Simulation summary

We ran r²SCAN+rVV10 with independent particles and HSE06's gap, at 589 nm on orthorhombic CdSnSBr<sub>2</sub> (#63) and found that its Δn at 589 nm (for hν < direct E<sub>g</sub>) is 0.086 and its sub-direct-gap refractive index n(589 nm) is 2.54.
When monoclinic Y<sub>2</sub>(CO<sub>3</sub>)<sub>3</sub> (#5) is calculated with DFT (r2SCAN), the density ρ is 3.66 g/cm³ and the cohesive energy E<sub>c</sub> is 6.37 eV/atom.
We ran hybrid DFT (HSE06) on monoclinic RbCl<sub>5</sub> (rubidium chloride) (#8) and found that its calculated smallest direct gap is 3.64 eV.
When tetragonal AlTiTaO<sub>6</sub> (aluminum titanium tantalum oxide) (#113) is calculated with G0W0 from r²SCAN, the one-shot GW gap E<sub>g</sub> to which the spectrum is adjusted is 4.27 eV and the bandgap calculated with G0W0 is 4.27 eV.
When tetragonal CsCuIn<sub>2</sub>S<sub>4</sub> (cesium copper indium sulfide) (#119) is calculated with DFT (r2SCAN), the magnetic moment is 0.00 Bohr magnetons per atom.
We ran hybrid DFT (HSE06) on NaMgSb (F-43m) and found that its calculated energy band gap is 1.78 eV.
We ran DFT (r2SCAN) on Mg3Ru2Ge (Fd-3m) and found that its formation energy is -0.18 eV/atom.
We ran DFT (r2SCAN) on IrSb (P63/mmc) and found that its formation energy is -0.23 eV/atom.
We ran r²SCAN+rVV10 on orthorhombic BaCdSnAs<sub>2</sub> (barium cadmium tin arsenide) (#36) (remark: without LO-TO splitting) and found that its highest Γ-point phonon frequency is 192 cm⁻¹.
When CaSc2S4 (Cmcm) is calculated with r²SCAN+rVV10, the mean atomic volume is 20.6 Å³/atom. Experiment gives CaSc2S4 (Pnma) a volume of 20.63 Å³/atom (diffraction).
When monoclinic HfI<sub>2</sub>Cl<sub>2</sub> (#13) is calculated with HSE06+D3, the calculated energy band gap is 3.30 eV.
When trigonal GaAsCl (#164) is calculated with r²SCAN+rVV10, the calculated band gap of the free-standing monolayer is 0.80 eV.
When tetragonal CsAuI<sub>3</sub> is calculated with r²SCAN, averaged at 300 K, the average hole effective mass is 0.284 mₑ.
When cubic PtGeS (#198) (temperature: 300) is calculated with DFT (PBEsol), the largest principal value of the PBEsol BTE lattice thermal conductivity tensor at 300 K is 27.21 W/(m·K), the lattice thermal conductivity along the least conductive direction at 300 K (BTE, PBEsol) is 27.21 W/(m·K), the κ<sub>L</sub>,max/κ<sub>L</sub>,min at 300 K from the PBEsol phonon BTE is 1.00, the PBEsol-BTE mean phonon thermal conductivity at 300 K neglecting phonon-isotope scattering is 28.22 W/(m·K), the mean frequency-normalised phonon broadening at 300 K from Boltzmann transport with the PBEsol functional is 0.3 % and the thermal-conductivity-weighted median phonon mean free path Λ<sub>50</sub> at 300 K (Boltzmann transport, PBEsol) is 169.8 nm.
We ran DFT (r2SCAN) on hexagonal intermetallic LiZnGa (#194) and found that its hyperbolic window width ΔE is 0.00 eV, its C* is 3, its lightness index L* is 85, its CIELAB a* is 1, its colour coordinate b* is -2 and its smallest principal plasma frequency ħω_p is 6.39 eV.
We ran DFT (r2SCAN) on CuNbO3 (R3c) and found that its ε<sub>∞</sub> is 9.98, its wavenumber of the lowest optical phonon at the Γ point is 49 cm⁻¹, its maximum zone-center phonon frequency with LO-TO splitting is 800 cm⁻¹ and its mean wavenumber of the polar vibrational modes is 57 cm⁻¹.